VC in Cmcm, No. 63, lattice parameters set to VB values by HSEsol -> calculated bandgap energy 0.00 eV [expt.: unstrained VC (NaCl type, Fm-3m): band gap = 0 eV (a metal, no gap)]
BaAu2InS4 in I222, No. 23 by PET-OMat-S (machine-learned potential) (remark: without LO-TO splitting) -> highest-frequency Γ mode without LO–TO splitting 309 cm-1
Ru3CN2 in Amm2, No. 38, lattice parameters set to Ta3CN2 values by rev-vdW-DF2 -> average DOS within approximately ±0.2 eV of the Fermi level 0.765 states/eV per atom
ScLa in P4/nmm, No. 129 by WC (remark: doubtful) -> average electron speed at the Fermi level 2.046 10⁵ m/s
MoTaSe4 in P-6m2, No. 187 by SevenNet-l3i5 (machine-learned potential) (remark: doubtful: it includes the strain energy of another functional's geometry) -> heat of formation -0.73 eV atom⁻¹
MgZr3 in Pmm2, No. 25 by rev-vdW-DF2 -> heat of formation 0.07 eV atom⁻¹
AlGa3NAs3 in Pm, No. 6 by r²SCAN -> density 5.098 g/cm3, ⟨dNN⟩ 2.192 Å, cell length a 5.282 Å, lattice parameter b 3.816 Å, cell parameter along the c axis 7.676 Å, cell angle beta (conventional cell) 90.25 °
Na2BiInSe4 in P2/m, No. 10 by MS1 -> volume per atom 25.8 A^3/atom
MgTiGa2 in P4/mmm, No. 123 by DFT-LDA -> lowest Γ-point phonon frequency excluding acoustic modes (imaginary reported as negative) 149.3 cm-1
ZrW2N3 in R32 by HSE -> calculated bandgap energy 0.00 eV
In3AlP3As in R3m, No. 160 by GGA-PBEsol -> volume per atom 24.7 A^3/atom
HfTa2 in P-6m2, No. 187, lattice parameters set to HfZr2 values by HSE -> average DOS within approximately ±0.2 eV of the Fermi level 0.864 states/eV per atom, average electron speed at the Fermi level 4.338 10⁵ m/s
InGaB2N4 in I-42m, +1.6% uniaxial strain along [001] by DD-PBE0 -> calculated min. direct gap 3.065 eV
BN in F-43m, No. 216, +0.5% equibiaxial strain in (111) by PET-OMAD-S (machine-learned potential) -> volume per atom 5.9 A^3/atom [expt.: unstrained BN (F-43m): volume = 5.91 Å³/atom (diffraction)]
Pd5Cu in P4/mmm, No. 123 by OFR2 -> average DOS within approximately ±0.2 eV of the Fermi level 1.752 states/eV per atom
CdCu6Si in P-6m2, No. 187 by AM05 -> heat of formation -0.02 eV atom⁻¹
ordered SnSe1.75S0.25 in R3m, No. 160 by DFT-LDA -> K0 31 GPa
Hf3Mn2In in Cmmm, No. 65, lattice parameters set to Hf3Ti2In values by HISS -> calculated bandgap energy 0.00 eV
MoN2F4 in P-1, No. 2, uniaxially strained by +0.8% along [100] by rMS-RPBEl -> magnetic moment per atom 0.29 μB per atom
MgCdSTe in P3m1, No. 156, uniaxially strained by +1% along [0001] by optPBE-vdW -> volume per atom 30.1 A^3/atom
LaNiC2 in Amm2, No. 38 by HSE (remark: doubtful: it includes the strain energy of another functional's geometry) -> heat of formation -0.34 eV atom⁻¹
Co2FeAl in Fm-3m, No. 225, uniaxially strained by +1.5% along [111] by SevenNet-0 (machine-learned potential) -> volume per atom 11.7 A^3/atom
CsKPbF6 in P3m1 by vdW-DF-C09 -> volume per atom 16.9 A^3/atom
YAgSe2 in C2, No. 5 by r²SCAN -> volume per atom 25.0 A^3/atom